{"compound": "BiSbO₄", "space_group": "I4₁/a, no. 88", "method": "PET-OMat-S (machine-learned potential)", "volume [Å3/atom]": 14.0, "experimental value": "BiSbO4 (C2/c): volume = 12.86 Å³/atom (293 K, diffraction)"}